Calculations on CoPd2PtTe6 in R-3 (at 0.5 GPa) with HSE12s yield a calculated energy band gap of 0.00 eV. With DFT-HSE06, we obtain for Sc3InAl2N6 in Amm2 (+2.4% uniaxial strain along [010], other dimensions held) a calculated energy band gap of 1.86 eV. With rVV10, we obtain for C7H7NO3S in P-1 (pressure: 2 GPa) an atomic volume of 8.9 Å^3/atom. When C7H7NO3S (P-1) at ambient pressure is measured, the volume is 10.10 Å³/atom (120 K, diffraction). With vdW-DF2, we obtain for UNI in P4/nmm an atomic volume of 26.8 Å^3/atom. In experiments on it, the volume is 24.43 Å³/atom (diffraction). Calculations on Y3Sc2SiTe5 in C2/m (+0.8% biaxial strain in the (010) plane) with DFT-r2SCAN yield a longest Si bond length in the first coordination shell of 2.991 Å and a strain along the (010) plane normal of -0.249 %. With DFT-r2SCAN, we obtain for GaCuMg4 in I422 a ΔH_f of -0.12 eV per atom. With PET-OMat-S (machine-learned potential), we obtain for V2Ti2CN3 in Cmmm (+2.4% axial strain in the [001] direction) an atomic volume of 9.4 Å^3/atom. Calculations on GaSc3N4 in Imm2 with revTPSS (remark: doubtful) yield an electron effective mass m* of 0.27 m₀. With optB86b-vdW, we obtain for magnesium metasilicate (MgSiO3) in P21/c (+1% biaxial strain parallel to (100)) a harmonic average of the effective mass of holes over crystal directions of 5.985 m₀. Calculations on ZrSeHBr in R3m with rev-vdW-DF2 yield a second-order elastic constant C33 of 42.15 GPa, a second-order elastic constant C44 of 9.62 GPa, a polycrystalline Poisson's ratio ν (Hill average) of 0.245 and a harmonic average of the effective mass of holes over crystal directions of 0.735 m₀. Calculations on W3CrO12 in Cm (at 15 GPa) with DFT-r2SCAN yield a longest O bond length in the first coordination shell of 2.028 Å and a volume change of -7.666 %. With DFT-PBEsol, we obtain for ReNb8 in I4/mmm (pressure: 16 GPa) an atomic volume of 15.9 Å^3/atom. Calculations on AlGd3O in P-4m2 (pressure: 1.5 GPa) with SevenNet-0 (machine-learned potential) yield an atomic volume of 21.8 Å^3/atom. Calculations on NiPt2Fe3Mn2 in Pmm2 (pressure: 6 GPa) with DFT-HSE06 (remark: not the ground state; doubtful: it relaxed to a cell whose proportions differ from the given one's by over 8%) yield a calculated energy band gap of 0.00 eV. With SCAN+rVV10, we obtain for Co2WTa in P21/m a mean density of states in a window of roughly ±0.2 eV centred on E_F of 0.754 states/eV per atom. With DFT-PBEsol, we obtain for PtRh5Fe2 in I4/mmm (ε_biax = +3% in the (001) plane, all other strains zero) a calculated energy band gap of 0.00 eV. Calculations on Zn2CdSeTe2 in P3m1 with TPSSh yield a calculated minimum vertical band gap of 0.906 eV. Calculations on Ga4P2AsSb in P3m1 with LAK (remark: doubtful: the gap is so narrow that the bands may be inverted) yield a harmonic average of the effective mass of holes over crystal directions of 0.205 m₀. Calculations on ordered Sr0.5Ca0.5O2 in C2/m with evGW0@PBEsol yield a calculated energy band gap of 5.42 eV. Calculations on delafossite CuLaO2 in R-3m (-3% biaxial strain parallel to (11-20)) with DFT-HSE06 yield an atomic volume of 17.5 Å^3/atom. Experimentally, unstrained CuLaO2 (R-3m) has a volume of 18.10 Å³/atom (diffraction). Calculations on NbHf2LuO8 in I-4m2 with RS-DDH yield a calculated energy band gap of 4.62 eV. With HSE12s, we obtain for AgCu2Ga in P4/mmm (keeping the AuCu2Ag lattice) a second-order elastic constant C13 of 76.91 GPa, a second-order elastic constant C33 of 79.86 GPa, a second-order elastic constant C44 of 57.37 GPa, a polycrystalline Poisson's ratio ν (Hill average) of 0.378, a v_L (polycrystal) of 3.539 km/s and a v_t (polycrystal) of 1.567 km/s. With DFT-PBEsol, we obtain for Co2NiAl in Fm-3m (+1.6% uniaxial strain along [111]) an atomic volume of 11.0 Å^3/atom. With DFT-PBEsol, we obtain for Cu4As6N12O in I-43m a mean density of states in a window of roughly ±0.4 eV centred on E_F of 0.597 states/eV per atom, a spin polarization near E_F of -21.32 % and a maximum atom-resolved spin moment of 0.359 μB. With r2SCAN+rVV10, we obtain for Pt2InYO7 in Imma a calculated minimum vertical band gap of 2.427 eV. Calculations on CoNi3GeSi3 in R3 (-3% biaxial strain in the (0001) plane) with DFT-PBEsol yield a mean density of states in a window of roughly ±0.2 eV centred on E_F of 0.395 states/eV per atom, an E_strain of 21.22 meV per atom and an average in-plane stress (tensile positive) of -10.29 GPa. With DFT-PBEsol, we obtain for ScYO4 in Cm a ΔH_f of -3.04 eV per atom. With DFT (LDA), we obtain for Co3Nb in I4/mmm (pressure: 6 GPa) a net magnetization of 0.31 μB/atom. Experimentally, Co3Nb (C15, Fd-3m) at ambient pressure has a saturation moment per atom of 0.128 μB. With MACE-MPA-0 (machine-learned potential), we obtain for V2Ti3C3N2 in I4/mmm a ΔH_f of -1.06 eV per atom. Calculations on ordered In0.5Ga0.5Cl3 in C2 with TM yield a calculated minimum vertical band gap of 4.092 eV. Calculations on VTlN2 in Fd-3m with SG4 yield a calculated minimum vertical band gap of 0.639 eV. Calculations on LuScO3 in R3c with DFT-r2SCAN yield a one-third of the trace of the high-frequency dielectric tensor of 4.203, a directionally averaged long-wavelength refractive index of 2.050 and a n_e − n_o of -0.064.